Calculated properties

We ran DFT-HSE06 on AgNaO2 in C2/m and found that its theoretical bandgap is 2.3 eV. When Zn4PdY in R3m is calculated with SevenNet-l3i5 (machine-learned potential), the volume is 17 Å^3/atom. When Si in P21/m (at 8 GPa) is calculated with GFN1-xTB (tight binding), the theoretical bandgap is 0.3 eV. When Si (diamond-type) at ambient pressure is measured, the band gap is 1.1 eV (indirect). When Ti2LuYN2O4 in C2 is calculated with r²SCAN+D3(BJ)-ATM, the mean high-frequency relative permittivity is 7.093 and the zero-frequency electronic refractive index (directional average) is 2.663. When Au2ZnMgK2Se4 in C222 is calculated with DFT-HSE06 (remark: doubtful), the hole eff. mass (directional harmonic avg.) is 0.470 m_0. We ran HSEsol on GeRu2O6 in P-31m (remark: doubtful) and found that its volume is 10 Å^3/atom. We ran DFT-PBEsol on Cs3TaS2Se2 in Fmm2 (+1% biaxial strain in the (001) plane) and found that its lowest optical-branch frequency at the BZ center (negative for an imaginary mode) is 33.72 cm-1. When Al2ZnGeO6 in R3 (on the lattice of ZnAl2SnO6) is calculated with DFT-HSE06, the theoretical bandgap is 4.9 eV. When LuHfB4 in Pmmm is calculated with MVS, the density of states within about 0.2 eV of the Fermi energy is 0.175 states/eV per atom. We ran DFT-r2SCAN on AgAu3 in Pmm2 and found that its lattice parameter a is 2.897 Å, its lattice parameter b is 4.826 Å, its lattice constant c is 5.009 Å, its calculated density is 16.57 g/cm3 and its average nearest-neighbour interatomic distance is 2.889 Å. When CaPbTe2 in R-3m is calculated with rSCAN, the average electron effective mass is 0.22 m_0. We ran DFT (LDA) on CoRhP in P4/nmm and found that its ΔEf is -0.8 eV/atom. We ran DFT-PBEsol on In5P3AsSb in R3m (remark: doubtful) and found that its lattice thermal conductivity (κxx + κyy + κzz)/3 at 300 K is 8.869 W/mK, its lattice thermal conductivity parallel to c (300 K) is 5.734 W/mK and its Tr(κL)/3 at 300 K with zero isotopic mass variance is 8.893 W/mK. When KBaTi2O6 in Fm-3m is calculated with GAM (remark: doubtful; without LO-TO splitting), the highest Γ-point phonon frequency is 686 cm-1. When InCoSi in P2_1/m (+3% biaxial strain in the (010) plane, other dimensions held) is calculated with DFT-r2SCAN, the density of states within about 0.2 eV of the Fermi energy is 0.540 states/eV per atom, the strain energy per atom is 24.16 meV/atom and the mean in-plane stress σ∥ (positive = tensile) is 7.689 GPa. When ordered InP0.6As0.4 in I-4m2 is calculated with DFT-HSE06, the theoretical bandgap is 0.9 eV. Experiment gives InP0.6As0.4 (alloy, F-43m) a band gap of 0.93 eV (film, 4 K, photoluminescence).